Calculated properties

According to GGA-PBEsol, AlTa$_{5}$ (C2/m) (under 9 GPa) has a V/N of 16.7 Å^3/atom.
According to GGA-PBEsol, K2BaSnI6 (R3) (at 1 GPa) has a V/N of 44.1 Å^3/atom.
According to r²SCAN, Sr4Sn3Si (Pmm2) (-3% uniaxial strain along [001]) has a V/N of 32.6 Å^3/atom.
At the r²SCAN level, Al$_{2}$AsGaSb$_{2}$ (I4mm) shows a V/N of 22.0 Å^3/atom.
According to SOGGA, CuF$_{6}$KNaRb (F$\bar{4}$3m) has a V/N of 14.3 Å^3/atom.
At the r²SCAN level, potassium astatide (P6$_{3}$/mmc) shows a V/N of 60.2 Å^3/atom.
At the GGA-PBEsol level, Ba$_{2}$CoO$_{2}$S$_{2}$Zn (P3m1) shows a V/N of 20.2 Å^3/atom.
At the MACE-MPA-0 (machine-learned potential) level, AlAsIn$_{4}$P$_{4}$ (I$\bar{4}$m2) shows a V/N of 25.9 Å^3/atom.
At the LDA level, AlBN$_{2}$ (P3m1) (-0.75% biaxial strain parallel to (0001)) shows a V/N of 7.9 Å^3/atom.
According to EAM (force field), Au$_{2}$CoNi$_{2}$ (I4mm) has a V/N of 13.4 Å^3/atom.
According to LDA, CuHfRh$_{2}$ (P4/mmm) has a V/N of 14.0 Å^3/atom.
According to PET-OMat-S (machine-learned potential), Ru4CoPtAl6 (P4/mmm) (-1% biaxial strain in the (001) plane) has a V/N of 13.3 Å^3/atom.
At the GGA-PBEsol level, AsBePSn (I2$_{1}$2$_{1}$2$_{1}$) shows a V/N of 20.7 Å^3/atom.
According to PET-OMat-S (machine-learned potential), Mo$_{3}$Ru$_{4}$Zn (R$\bar{3}$m) has a V/N of 14.6 Å^3/atom.
At the PET-MAD-S 1.6 (machine-learned potential) level, Pb3O4 (Pbam) (-0.5% uniaxial strain along [100]) shows a V/N of 16.9 Å^3/atom. In the lab, unstrained Pb3O4 (P42/mbc) shows a volume of 18.20 Å³/atom (293 K, diffraction).
According to rVV10, C$_{2}$Cl$_{4}$N$_{3}$P (Cmcm) has a V/N of 19.0 Å^3/atom.
At the PET-MAD-S 1.6 (machine-learned potential) level, ordered MgS$_{0.5}$Se$_{0.5}$ (P3m1) shows a V/N of 24.5 Å^3/atom.
According to GGA-PBEsol, Tl2HCl (P4/mmm) has a V/N of 27.2 Å^3/atom.
At the optPBE-vdW level, Ca3In3Sn2VO14 (P321) shows a V/N of 14.7 Å^3/atom.
According to r2SCAN+D3(BJ), beta-TeO2 (Pbca) (at 2 GPa) has a V/N of 14.5 Å^3/atom. Measurements on TeO2 (Pbca) at ambient pressure find a volume of 15.36 Å³/atom (diffraction).
According to HSE, ordered In$_{2}$Se$_{0.5}$S$_{0.5}$ (Amm2) has a V/N of 26.1 Å^3/atom.
At the GGA-PBEsol level, hanawaltite (Cl$_{2}$Hg$_{7}$O$_{3}$) (-2% biaxial strain parallel to (001)) shows a V/N of 22.1 Å^3/atom. As measured, unstrained Cl2Hg7O3 (Pbcm) has a volume of 22.09 Å³/atom (diffraction).
At the HSE06+D3 level, lithium gallium selenide (Ibam) shows a V/N of 22.8 Å^3/atom. Experimentally, LiGaSe2 (Pna21) has a volume of 22.98 Å³/atom (diffraction).
At the rMS-RPBEl level, NiPdRu$_{2}$Si$_{2}$ (P4/mmm) shows a V/N of 12.7 Å^3/atom.